First-principles data

1. Y₃Sc₂AlN₆ [P3m1, no. 156]: PET-OMat-S (machine-learned potential) volume 12.6 Å³ per atom
2. GaVC₂ [P6₃mc, no. 186]: DFT-PBE (remark: without LO-TO splitting) highest zone-center phonon 856 cm⁻¹
3. ordered W₀.₅Mo₀.₅ [Ama2, no. 40], +3.6% biaxial strain parallel to (010), zero out-of-plane strain: optB88-vdW density of states within about 0.2 eV of the Fermi level 0.520 states/eV per atom
4. V₃WO₈ [P1, no. 1]: DFT-PBE magnetic moment 0.42 μB per atom
5. TaSiCSn [P3m1, no. 156]: CHGNet 0.3.0 (machine-learned potential) volume 17.1 Å³ per atom
6. BaTiO3 [Amm2], -0.75% uniaxial strain along [001]: DFT-HSE06 calculated smallest direct gap 3.827 eV; vs lab value: unstrained BaTiO3 (P4mm): smallest direct gap 3.05 eV (298 K, optical absorption)
7. SrAg₂ZrSn₂ [R3m, no. 160], (0001) plane strained biaxially by -0.8%: MACE-MPA-0 (machine-learned potential) energy relative to the unstrained cell 1.040 meV/atom, mean in-plane stress, positive in tension -0.799 GPa
8. In₃Al₂B₃N₈ [Pmm2, no. 25]: PBE+D3(BJ) volume 13.3 Å³ per atom
9. ordered HfSSe₀.₅Te₀.₅ [Cm, no. 8], sheared by +1.5% between the [010] and [100] axes: rev-vdW-DF2 density of states within about 0.4 eV of the Fermi level 0.185 states/eV per atom, energy relative to the unstrained cell 0.252 meV/atom, shear stress 0.220 GPa
10. cuprite-type Ag₂O: PET-OMat-S (machine-learned potential) (remark: without LO-TO splitting) highest zone-center phonon 515 cm⁻¹; vs lab value: highest zone-centre phonon 540 cm⁻¹ (powder, 300 K, far-infrared absorption)
11. LiNb₂AgO₆ [R32, no. 155], [0001] axis strained uniaxially by +1%: DFT-PBEsol calculated band gap 1.31 eV
12. SnBiSbS₄ [I-4m2, no. 119], under an applied pressure of 3 GPa: TPSS calculated band gap 0.00 eV
13. B2 FeSi: DFT-PBE volume 10.6 Å³ per atom
14. ordered Hf₀.₂₅Ti₀.₇₅Si₀.₇₅Ge₀.₂₅ [Pm, no. 6], (010) plane strained biaxially by +3.6%: DFT-PBE longest distance from Ti to its first shell of neighbours 2.980 Å, strain normal to the (010) plane -2.725 %
15. PdNiGeSi [Pmc2₁, no. 26], (001) plane strained biaxially by +1%: PET-MAD-S 1.6 (machine-learned potential) volume 14.2 Å³ per atom
16. RbCo₂As₂ [I4/mmm, no. 139]: AM05 density of states within about 0.2 eV of the Fermi level 0.518 states/eV per atom
17. CdRuPSb [R3m, no. 160]: DFT-r2SCAN density of states within about 0.2 eV of the Fermi level 0.479 states/eV per atom, mean Fermi velocity 6.830 10⁵ m/s
18. SrPb₃ [Pm-3m, no. 221], (001) plane strained biaxially by -3%: DFT-r2SCAN volume 30.4 Å³ per atom; vs lab value: unstrained SrPb3 (P4/mmm): volume 30.84 Å³/atom (diffraction)
19. MoReS₂Se₂ [P3m1, no. 156]: rev-vdW-DF2 density of states within about 0.2 eV of the Fermi level 0.471 states/eV per atom
20. K₂AuAsCl₆ [Fm-3m, no. 225]: DFT-PBEsol lattice constant a 10.16 Å, density 3.564 g/cm³, mean distance to the nearest neighbour 2.719 Å
21. MnS [Cmc2₁, no. 36], uniaxially strained by +1% along [001], zero transverse strain: vdW-DF-cx largest spin moment on one atom 4.104 μB; vs lab value: unstrained MnS (α, Fm-3m): ordered moment 5 μB (for Mn, low temperature, neutron diffraction)
22. LaGdCuO₄ [I4mm, no. 107], (001) plane strained biaxially by +0.75%: MACE-MPA-0 (machine-learned potential) energy relative to the unstrained cell 1.545 meV/atom, mean in-plane stress, positive in tension 2.380 GPa
23. ScGa₂AlSe₆ [R3, no. 146]: DFT-PBE (remark: doubtful: it includes the strain energy of another functional's geometry) formation energy -0.78 eV per atom
24. Na6S5O [P3]: DFT-PBEsol (remark: doubtful) hole mass (harmonic mean over directions) 2.326 m_e
25. RbLiTa2O6 [Fm-3m]: MACE-MPA-0+D3(BJ) (machine-learned potential) bulk modulus 190 GPa
26. WMoSe2Te2 [P-6m2], -0.5% biaxial strain in the (0001) plane: rev-vdW-DF2 electron effective mass 0.45 electron masses
27. ordered Ta₀.₅Nb₀.₅Al₃ [P4/mmm, no. 123], +1% biaxial strain parallel to (001), zero out-of-plane strain: DFT-PBEsol mean distance to the nearest neighbour 2.733 Å, shortest distance from Al to its first shell of neighbours 2.733 Å, longest distance from Al to its first shell of neighbours 2.884 Å
28. InGaAlAs₃ [P3m1, no. 156]: PET-OMat-S (machine-learned potential) formation energy -0.32 eV per atom
29. Al₇P₃As₂Sb₂ [R3m, no. 160], (0001) plane strained biaxially by -4.5%: DFT-r2SCAN volume 22.0 Å³ per atom
30. Na₂Si₂O₅ [P4/mmm, no. 123], (100) plane strained biaxially by +0.5%: DFT-PBE energy relative to the unstrained cell -0.314 meV/atom, mean in-plane stress, positive in tension -1.426 GPa
31. ordered PbHgS₀.₅Se₁.₅ [Pm, no. 6]: PET-OMat-S (machine-learned potential) formation energy -0.33 eV per atom
32. Fe5Ni [P-6m2], on the lattice of Ru5Ni: DFT-PBEsol mean distance from the Fe site to its 12 nearest neighbours 2.635 Å